DFT results

crystal, symmetry, case, method, remark, result, experimental value
Ca1 Ir2 Sc1 Ta1 (100) surface, #119, 6.5 Å thin film, PBEsol, -, average DOS within approximately ±0.2 eV of the Fermi level 1.010 states/eV per atom, -
Pd2 Pt1 Sn2, #36, -, HSE06, -, average DOS within approximately ±0.2 eV of the Fermi level 0.273 states/eV per atom, -
Au1 Ni1 Pd1 Sn2 (11-20) surface, #156, 6.5 Å thin film, HSE06, doubtful, average DOS within approximately ±0.2 eV of the Fermi level 0.309 states/eV per atom, -
Nb2 Pd1 Zr2, #139, -, r2SCAN, -, average DOS within approximately ±0.2 eV of the Fermi level 0.901 states/eV per atom, -
As1 Ge2 Pd6, #189, -, HSE03, -, average DOS within approximately ±0.2 eV of the Fermi level 0.161 states/eV per atom, -
HfZr2Co3, P-3m1, "(10-10) surface, 3.8 Å film", r2SCAN, -, average DOS within approximately ±0.2 eV of the Fermi level 0.800 states/eV per atom; degree of spin polarisation around EF -3.39 %; maximum site-projected spin moment 1.391 Bohr magnetons, -
ErMn2Ge2, I4/mmm, -, HSEsol, -, average DOS within approximately ±0.2 eV of the Fermi level 0.864 states/eV per atom; degree of spin polarisation around EF -69.49 %; maximum site-projected spin moment 3.674 Bohr magnetons, "ordered moment = 7.7 μB (for Er, 4.2 K, neutron powder diffraction)"
Cu2 Pr1 Si2, #139, -, PBEsol, -, average DOS within approximately ±0.2 eV of the Fermi level 1.703 states/eV per atom; degree of spin polarisation around EF 83.48 %; maximum site-projected spin moment 1.826 Bohr magnetons, ordered moment = 2.5 μB (for Pr)
C2 Ge2 Nb3 Ti1, #156, -, PBEsol, -, average DOS within approximately ±0.2 eV of the Fermi level 0.473 states/eV per atom; Hill-averaged shear modulus GH 90.64 GPa; Hill-averaged Young's modulus 235.3 GPa; single-crystal elastic constant C11 271.8 GPa; single-crystal elastic constant C12 140.0 GPa; single-crystal elastic constant C13 161.8 GPa, -
C2 N3 Nb2 Ti3, #139, -, rev-vdW-DF2, -, average DOS within approximately ±0.2 eV of the Fermi level 0.398 states/eV per atom, -
Ir2Zn2B, P4/mbm, "(100) surface, 8.5 Å film", LDA, doubtful, average DOS within approximately ±0.2 eV of the Fermi level 0.469 states/eV per atom, -
Ba1 Fe1 Si3 (100) surface, #107, 10.6 Å thin film, PBEsol, -, average DOS within approximately ±0.2 eV of the Fermi level 0.751 states/eV per atom; degree of spin polarisation around EF -29.86 %; maximum site-projected spin moment 2.104 Bohr magnetons, -
In4 Sc5 Zr1 (110) surface, #123, 9.3 Å thin film, r2SCAN, "doubtful: the cells may differ in a second way, such as a distortion that only some of them made, so their differences needn't come from the stated change", average DOS within approximately ±0.2 eV of the Fermi level 0.768 states/eV per atom, -
S3 Se1 Sn1 W1 (110) surface, #44, 10.2 Å thin film, PBEsol, -, average DOS within approximately ±0.2 eV of the Fermi level 0.407 states/eV per atom, -
Fe1 Ga4 Rh5 (110) surface, #123, 8.4 Å thin film, BEEF-vdW, -, average DOS within approximately ±0.2 eV of the Fermi level 0.505 states/eV per atom; degree of spin polarisation around EF -10.85 %; maximum site-projected spin moment 3.204 Bohr magnetons, -
Hf1 Pt7 (100) surface, #139, 7.9 Å thin film, HSE06, -, average DOS within approximately ±0.2 eV of the Fermi level 0.611 states/eV per atom, -
Bi1 Pd7 Te2 (100) surface, #139, 6.5 Å thin film, PBEsol, doubtful, average DOS within approximately ±0.2 eV of the Fermi level 0.604 states/eV per atom, -
Al1 Mg1 Ni2 (110) surface, #225, 10.3 Å thin film, HSE06, -, average DOS within approximately ±0.2 eV of the Fermi level 0.383 states/eV per atom, -
Ir2 Ta1 Zr1 (110) surface, #123, 4.2 Å thin film, HLE17, -, average DOS within approximately ±0.2 eV of the Fermi level 1.183 states/eV per atom, -
Ca1 Ge1 Pt2 Si1 (100) surface, #129, 10.6 Å thin film, HSE06, -, average DOS within approximately ±0.2 eV of the Fermi level 0.289 states/eV per atom, -
In2 Pd1 Zr1 (001) surface, #63, 10.4 Å thin film, LDA, -, average DOS within approximately ±0.2 eV of the Fermi level 0.664 states/eV per atom, -
Cu1 Hf6 Zn5 (001) surface, #71, 6.9 Å thin film, HSE06, -, average DOS within approximately ±0.2 eV of the Fermi level 0.586 states/eV per atom, -
Co1 Fe3 Mn1, #65, -, HISS, "doubtful: the run may have ended in a false, metastable or unconverged electronic or spin state", average DOS within approximately ±0.2 eV of the Fermi level 0.238 states/eV per atom; degree of spin polarisation around EF -21.63 %, -
BaMg2AuZn, I4mm, "(100) surface, 9.0 Å film", PBEsol, -, average DOS within approximately ±0.2 eV of the Fermi level 0.612 states/eV per atom, -
BaGa2Ge2, I4/mmm, "(100) surface, 8.9 Å film", r2SCAN+D3(BJ)-ATM, -, average DOS within approximately ±0.2 eV of the Fermi level 0.366 states/eV per atom, -
Co1 Cu1 Pt2 (11-20) surface, #160, 8.0 Å thin film, HSE06, -, average DOS within approximately ±0.2 eV of the Fermi level 0.289 states/eV per atom; maximum site-projected spin moment 2.340 Bohr magnetons, -
ordered Ba1.5Sr1.5Mg (100) surface, #71, 8.9 Å thin film, PBEsol, -, average DOS within approximately ±0.2 eV of the Fermi level 1.290 states/eV per atom, -
Cr1 Mn1 Nb2, #225, -, PBEsol, -, average DOS within approximately ±0.2 eV of the Fermi level 0.786 states/eV per atom; ⟨vF⟩ 4.040 10⁵ m/s, -
La4PdAg3, P4/mmm, "(110) surface, 10.6 Å film", AM05, doubtful, average DOS within approximately ±0.2 eV of the Fermi level 1.067 states/eV per atom, -
N2 Nb1 V1 (100) surface, #44, 5.7 Å thin film, PBEsol, -, average DOS within approximately ±0.2 eV of the Fermi level 0.496 states/eV per atom; degree of spin polarisation around EF 14.41 %, -
C2 Pt1 U2, #139, -, r2SCAN+SOC, -, average DOS within approximately ±0.2 eV of the Fermi level 1.005 states/eV per atom; maximum site-projected spin moment 1.391 Bohr magnetons; maximum absolute local orbital moment 0.823 Bohr magnetons, -
Al2 V5 (100) surface, #12, 13.7 Å thin film, r2SCAN, -, average DOS within approximately ±0.2 eV of the Fermi level 0.960 states/eV per atom, -